AgTi2 [I4/mmm] by r2SCAN0 → volume 16.9 Å³/atom
Na2SrGeS4 [R3c], on the r2SCAN structure by hybrid DFT (HSE06) → calculated band gap 3.82 eV [measured: band gap = 3.8 eV (powder, optical absorption edge)]
jalpaite (Ag3CuS2) by optB86b-vdW → formation energy -0.06 eV/atom
BiCuOSe [P4/nmm] by hybrid DFT (HSE06) → isotropic shear modulus 37.0 GPa, isotropic Young's modulus 97.1 GPa, isotropic Poisson's ratio 0.313, elastic constant C11 157 GPa, elastic constant C12 67.0 GPa, elastic constant C13 59.2 GPa [measured: Young's modulus = 78.8 GPa (powder, 300 K), Poisson's ratio = 0.25]
alpha-La by vdW-DF-cx → elastic constant C33 62.2 GPa, elastic constant C44 16.1 GPa, elastic constant C66 17.7 GPa
rock-salt EuO by RPBE → formation energy -2.59 eV/atom [measured: formation enthalpy = -589.9 kJ/mol (cubic, 298 K)]
bcc Cs by vdW-DF3-opt2 → lattice constant a 5.935 Å [measured: a = 6.13 Å (bcc, 263 K)]
BaFe2Se3 [Pnma] by DFT (LDA) → formation energy -0.84 eV/atom
HgCl [I4/mmm] by r2SCAN+D4 → formation energy -0.74 eV/atom [measured: formation enthalpy = -265.2 kJ/mol for Hg2Cl2 (compiled standard thermodynamic table)]
half-Heusler MnNiSb [F-43m] by DFT-PBE → formation energy -0.18 eV/atom
I3PbTl [Cmcm] by vdW-DF2 → volume 46.5 Å³/atom [measured: volume = 40.81 Å³/atom (diffraction)]
Mn3S12Sb4Sm2 [C2/m] by rev-vdW-DF2 (remark: in its own antiferromagnetic order; 4f moments left out) → magnetic moment 0.00 μB/atom
Bi2MnTe4 [R-3m] by optB86b-vdW → lattice constant a 4.314 Å, lattice constant c 41.006 Å [measured: a = 4.314, c = 40.741 Å]
cubic GaS8V4 by HSEsol → spin moment of V 1.59 μB [measured: GaS8V4 (rhombohedral lacunar spinel, R3m): ordered moment = 0.22 μB (for V, 1.5 K, powder neutron diffraction)]
rock-salt CTi [Fm-3m] by AM05 → elastic constant C33 562 GPa, elastic constant C44 173 GPa, elastic constant C66 173 GPa [measured: C44 = 175 GPa (NaCl structure)]
CaO by r2SCANh → Debye temperature 682 K [measured: Debye temperature = 654 K (lime, from elastic constants)]
rock-salt AsTm [Fm-3m] by BEEF-vdW → volume 23.8 Å³/atom [measured: volume = 23.28 Å³/atom (diffraction)]
cotunnite-type CaH2 [Pnma] by revTPSS → calculated band gap 3.49 eV
tetragonal Ni3P by HSEsol → spin moment of Ni 0.77 μB
rock-salt CTh [Fm-3m] by AM05 → volume 18.5 Å³/atom
galenobismutite (Bi2PbS4) by HSEsol → bulk modulus 33 GPa [measured: bulk modulus = 51 GPa (galenobismutite, single crystal, third-order Birch-Murnaghan fit to 20.9 GPa, X-ray diffraction under pressure)]
ZnAl2O4 spinel [Fd-3m] by PET-OMat, Reuss's bound at 300 K, on a structure that the potential relaxed and DFT didn't → bulk modulus 182 GPa [measured: bulk modulus = 201.7 GPa (gahnite, powder, isothermal, third-order Birch-Murnaghan, unusually high K' = 7.62)]
NiPS3 [C2/m] by DFT (LDA) → spin moment of Ni 0.78 μB [measured: ordered moment = 1.05 μB (monoclinic layered honeycomb, for Ni, quoted from earlier experiment)]
zinc-blende AgI by HSE06, corrected for spin-orbit coupling → formation energy -0.41 eV/atom [measured: formation enthalpy = -0.3233 eV/atom (zinc blende (γ))]
seligmannite AsCuPbS3 by DFT (r2SCAN) → volume 23.1 Å³/atom [measured: volume = 22.49 Å³/atom (diffraction)]
Cl3Sc [R-3], based on the r²SCAN-rVV10 crystal structure by AFQMC → cohesive energy 4.44 eV per atom [measured: cohesive energy = 4.45 eV per atom (heats of formation)]
monticellite (CaMgO4Si) [Pnma] by LAK → bulk modulus 113 GPa [measured: bulk modulus = 113 GPa (monticellite, single crystal, pressure derivative assumed 4, static compression XRD)]
AlB2-type B2Ta [P6/mmm] by BLYP → lattice constant a 3.104 Å, lattice constant c 3.416 Å [measured: a = 3.067 Å (polycrystal, X-ray diffraction)]
δ-NV by PBE+D3 → volume 8.5 Å³/atom [measured: volume = 8.77 Å³/atom (diffraction)]
O7Re2 [P212121] by vdW-DF3-opt2 → calculated band gap 2.71 eV
monoclinic Ga2S3 by revPBE+D3 → highest phonon at Γ with LO-TO splitting 423 cm⁻¹ [measured: Ga2S3 (γ, F-43m): zone-centre LO phonon = 10.8 THz (298 K, infrared reflectivity)]
B4La [P4/mbm] by PBE0 → formation energy -0.62 eV/atom